DFT results

1. rhombohedral Fe2S3O12, ε_biax = +1% in the (0001) plane: DFT (PBEsol) atomic volume 13.2 Å^3/atom; vs expt.: unstrained Fe2S3O12 (R-3): volume 12.75 Å³/atom (diffraction)
2. rock-salt TaC (space group Fm-3m): DFT (PBEsol) atomic volume 11.0 Å^3/atom; vs expt.: volume 11.04 Å³/atom (diffraction)